First-principles data

DFT (PBEsol) run on SeSnTe, two-dimensional structure (remark: doubtful) finished: work function = 5.32 eV
DFT (PBE) run on NaCa2LaTi4O12 in P-42m, +1.6% biaxial strain in the (100) plane finished: hole mass (harmonic mean over directions) = 1.847 m_e, energy relative to the unstrained cell = 6.225 meV/atom, mean in-plane stress, positive in tension = 5.202 GPa
DFT (r2SCAN) run on cubic germanium monosulfide in Fm-3m, no. 225, P = 5 GPa finished: volume = 18.3 Å³ per atom; vs observed: GeS (Pnma) at ambient pressure: volume 20.48 Å³/atom (diffraction)
r²SCAN+D3(BJ)-ATM run on face-centered cubic titanium finished: volume = 17.1 Å³ per atom; vs observed: Ti (P63/mmc): volume 17.66 Å³/atom (diffraction)
DFT (LDA) run on rock-salt InN in Fm-3m, on the lattice of ScN finished: bulk modulus = 336 GPa; vs observed: unstrained InN (Fm-3m): bulk modulus 170 GPa
DFT (PBE) run on MnO₆PtSr₂ in P4/mmm, no. 123 finished: formation energy = -1.78 eV per atom
DFT (PBEsol) run on Sr2PbTiO6 in I4/m finished: volume = 13.1 Å³ per atom
rev-vdW-DF2 run on BiFeO3 in P4mm, +1.6% biaxial strain in the (001) plane finished: strain normal to the (001) plane = -2.178 %